Simulation summary

| Compound | Space group | System | Method | Remark | Result | experimental value |
|---|---|---|---|---|---|---|
| tetragonal Fe-Co-Zn compound FeCoZn(100) slab | I4mm | film 11.4 angstroms in thickness | HISS | doubtful: the cells may be in different spin or electronic states, so their differences needn't come from the stated change | maximum spin magnetic moment on a single atom 3.357 μB | - |
| monoclinic Ni₂Ge₃O₈(110) slab | C2/m | film 14.6 angstroms in thickness | HSE06 | - | maximum spin magnetic moment on a single atom 1.743 μB | - |
| monoclinic CuGeO₃ | C2/m | freestanding sheet, 1 monolayer | r2SCAN | not the ground state | maximum spin magnetic moment on a single atom 0.694 μB | - |
| SrAcFeO4 | I4mm | - | HSE06 | - | maximum spin magnetic moment on a single atom 4.113 μB | - |
| tetragonal ordered GaP₀.₅As₀.₅ | P4̄m2 | neutral Ga_As center, 32 atoms per supercell | LDA | - | maximum spin magnetic moment on a single atom 0.000 μB | - |
| Ti5V3O16 | P1 | - | HSE12s | - | maximum spin magnetic moment on a single atom 0.842 μB | - |
| NiTaO4 | I41md | - | HSE06 | - | maximum spin magnetic moment on a single atom 1.034 μB | - |
| CuMoO₄-III(100) slab | P1̄ | film 9.3 angstroms in thickness | r2SCAN | not the ground state | maximum spin magnetic moment on a single atom 0.596 μB | - |
| rhombohedral barium nickel oxide Ba₃NiO₄ | R3̄c | W_Ni center, substitution level 1/4 | PBEsol | - | maximum spin magnetic moment on a single atom 1.093 μB | - |
| rhombohedral gallium aluminum antimonide GaAl₆Sb₇ | R3m | neutral V_Al center (site 5 of 6), 42 atoms per supercell | GAM | - | maximum spin magnetic moment on a single atom 0.100 μB | - |
| tetragonal ordered Sr₀.₅Ca₀.₅CuCl₄ | I422 | - | r2SCAN | - | maximum spin magnetic moment on a single atom 0.551 μB; median energy of optical transitions 8.661 eV | - |
| trigonal Mn₃Se₄Te₂ | P3m1 | neutral V_Mn center (site 2 of 3), 36 atoms per supercell | HISS | - | maximum spin magnetic moment on a single atom 4.081 μB | - |
| monoclinic BaSr₂Mn₂Si₄O₁₄ | C2 | - | PBEsol | - | maximum spin magnetic moment on a single atom 3.290 μB | - |
| delafossite CuGaO₂ | R3̄m | Mo_Ga center, doped with 14.3% molybdenum | r2SCAN | doubtful: two programs disagree under PBEsol | maximum spin magnetic moment on a single atom 2.486 μB | - |
| Hf₃S₃Se₂Te | - | neutral V_S center in a sheet, 36 atoms per supercell | AM05 | - | maximum spin magnetic moment on a single atom 0.000 μB | - |
| titanium cobalt silicide TiCo₂Si | - | (110) slab, thickness ~8 Å, Ni replacing the outermost Co atoms | HSE06 | doubtful | maximum spin magnetic moment on a single atom 1.512 μB | - |
| K2TiF5 | Immm | (100) surface, 9.9 Å film | N12 | - | maximum spin magnetic moment on a single atom 0.928 μB | - |
| cubic potassium ruthenium bromide K₂RuBr₆ | Fm3̄m | - | HSE06 | - | maximum spin magnetic moment on a single atom 1.669 μB | - |
| trigonal Eu₂O₂S(112̄0) slab | P3̄m1 | film 7.7 angstroms in thickness | HSE06 | doubtful: differences from other cells or methods may come from unequal k-meshes, smearings or other settings | maximum spin magnetic moment on a single atom 5.964 μB | - |
| trigonal rubidium sodium manganese hydride Rb₂NaMnH₆ | P3̄m1 | - | TASK | doubtful: differences from other cells or methods may come from unequal k-meshes, smearings or other settings | maximum spin magnetic moment on a single atom 3.746 μB | - |
| trigonal tantalum vanadium oxide Ta₂VO₆ | P3̄1m | - | r2SCAN+rVV10 | - | maximum spin magnetic moment on a single atom 2.569 μB | - |
| rhombohedral calcium iridium oxide Ca₄IrO₆ | R3̄c | - | mBEEF | - | maximum spin magnetic moment on a single atom 0.598 μB | ordered moment 0.42 μB (for Ir, 4 K, neutron powder diffraction) |
| spinel GeCu2O4 | I41/amd | - | SOGGA | - | maximum spin magnetic moment on a single atom 0.545 μB | ordered moment 0.89 μB (for Cu, 2 K, neutron powder diffraction) |
| tetragonal calcium iron oxide Ca₄FeO₅(100) slab | I4/m | film 3.7 angstroms in thickness | r2SCAN | - | maximum spin magnetic moment on a single atom 3.499 μB | - |
| tetragonal Fr₂MoOCl₅ | I4mm | neutral Clᵢ center, 36 atoms per supercell | PBEsol | - | maximum spin magnetic moment on a single atom 0.362 μB | - |
| monoclinic Li₃SbNi₂O₆(010) slab | C2/m | film 13.4 angstroms in thickness | LDA+U | - | maximum spin magnetic moment on a single atom 1.691 μB | - |
| tetragonal Sc-Ir-In compound Sc₅IrIn₄(110) slab | P4/mmm | film 6.7 angstroms in thickness | PBEsol | doubtful: a missing or small moment may come from starting with too little spin, or none | maximum spin magnetic moment on a single atom 0.000 μB | - |
| gamma-VH2 | Fm-3m | neutral O interstitial, 24-atom cell | r2SCAN | doubtful: the result may have an error that comes from the set-up or the analysis | maximum spin magnetic moment on a single atom 1.214 μB | - |
| tetragonal yttrium cobalt ruthenium germanide YCoRuGe₂(100) slab | I4̄m2 | film 4.0 angstroms in thickness | rev-vdW-DF2 | doubtful | maximum spin magnetic moment on a single atom 0.570 μB | - |
| monoclinic silver iron oxide AgFeO₂ | C2/c | - | HISS | doubtful: the run may have ended in a false, metastable or unconverged electronic or spin state | maximum spin magnetic moment on a single atom 0.949 μB | - |
| orthorhombic Cs₂RuF₂I₂Br₂ | Fmmm | - | r2SCAN0 | - | maximum spin magnetic moment on a single atom 1.784 μB | - |
| Hf3VS8 | P2/m | - | HSE03 | - | maximum spin magnetic moment on a single atom 1.097 μB | - |